DFT results

| Formula | Symmetry | System | expt. | Theory | Remark | Volume [Å³ per atom] |
|---|---|---|---|---|---|---|
| ordered Ge$_{0.8}$Si$_{0.2}$ | C2/m, No. 12 | - | - | PET-OMAD-S (machine-learned potential) | - | 22.1 |
| ordered ZrS$_{0.5}$Se$_{1.25}$Te$_{0.25}$ | P3m1, No. 156 | - | - | BEEF-vdW | - | 27.7 |
| Sc$_{2}$Ru$_{3}$Pt intermetallic | R-3m, No. 166 | - | - | DFT (PBEsol) | - | 16.1 |
| Ti2Pt2GeSi | P-4m2 | - | - | LAK | - | 17.6 |
| Si$_{2}$GeGa | Cm, No. 8 | - | - | LAK | - | 20.3 |
| boron monosulfide | Fmm2, No. 42 | - | - | rVV10 | - | 14.0 |
| SrCaIr2Fe2Ge4 | C222 | - | - | PET-OMat-S (machine-learned potential) | - | 18.1 |
| zinc-blende ZnO | - | - | ZnO (P63mc): volume = 11.90 Å³/atom (298 K, diffraction) | SCAN | - | 11.7 |
| ScRhGa$_{5}$ intermetallic | P4/mmm, No. 123 | - | - | PET-OMat-S (machine-learned potential) | - | 17.4 |
| CrAl$_{2}$ intermetallic | P6/mmm, No. 191 | - | - | DFT (LDA) | - | 13.1 |
| CaAg$_{3}$Al$_{2}$ intermetallic | Cmmm, No. 65 | - | - | PET-OMAD-S (machine-learned potential) | - | 19.0 |
| dihafnium silicide | I4/mcm, No. 140 | +2% [110] uniaxial strain | - | r2SCAN+SOC | - | 18.7 |
| Ti2In | P63/mmc | - | - | DFT (r2SCAN) | - | 18.4 |
| Zr$_{4}$CN$_{2}$ | I4/mmm, No. 139 | - | - | DFT (PBEsol) | - | 13.9 |
| ordered InAs$_{0.4}$P$_{0.6}$ | R3m, No. 160 | - | - | DFT (r2SCAN) | - | 26.8 |
| Sc4CuRu3 | Im-3m | - | - | PET-OMAD-S (machine-learned potential) | - | 16.0 |
| SrInClBr$_{2}$ | P2$_{1}$/m, No. 11 | - | - | DFT (r2SCAN) | - | 34.5 |
| Nb$_{6}$Al$_{2}$InC$_{3}$ (niobium aluminum indium carbide) | Cm, No. 8 | - | - | BEEF-vdW | - | 15.1 |
| BaZnO2 | Cmcm | at 5 GPa | BaZnO2 (P3121) at ambient pressure: volume = 16.84 Å³/atom (diffraction) | DFT (r2SCAN) | - | 14.8 |
| YCa$_{2}$SbO$_{6}$ | R3, No. 146 | - | - | r2SCAN+D3(BJ) | - | 13.3 |
| Hf3BN2 | Immm | - | - | hybrid DFT (HSE06) | - | 12.3 |
| Ni$_{2}$In intermetallic | Fd-3m, No. 227 | - | Ni2In (P63/mmc): volume = 12.97 Å³/atom (diffraction) | DFT (PBEsol) | - | 13.4 |
| Pd$_{2}$SO | Fmmm, No. 69 | - | - | DFT (LDA) | - | 14.7 |
| BaSrCuAg intermetallic | F-43m, No. 216 | - | - | DFT (LDA) | - | 27.1 |
| BaCuBiSe$_{3}$ (barium copper bismuth selenide) | P2$_{1}$/m, No. 11 | - | - | PET-MAD-S 1.6 (machine-learned potential) | - | 28.4 |
| SrPdSb | P-6m2 | - | - | DFT (PBEsol) | - | 26.2 |
| ordered Hf$_{1.5}$Zr$_{0.5}$CN | P-6m2, No. 187 | - | - | vdW-DF-cx | - | 12.0 |
| Au$_{3}$B$_{2}$ (gold boride) | R-3c, No. 167 | - | - | vdW-DF-C09 | - | 13.4 |
| titanium | P6/mmm, No. 191 | +1.5% [0001] uniaxial strain | unstrained Ti (P63/mmc): volume = 17.66 Å³/atom (diffraction) | SCAN | - | 17.1 |
| InAlP2 | P-4m2 | +1.5% biaxial strain in the (110) plane | - | GFN1-xTB (tight binding) | - | 24.0 |
| Co$_{4}$Al$_{3}$Ge (cobalt aluminum germanide) | P4/mmm, No. 123 | - | - | HISS | doubtful | 11.5 |
| zinc-blende gallium nitride | F-43m, No. 216 | +2.25% [111] uniaxial strain | unstrained GaN (P63mc): volume = 11.52 Å³/atom (diffraction) | DFT (r2SCAN) | - | 11.6 |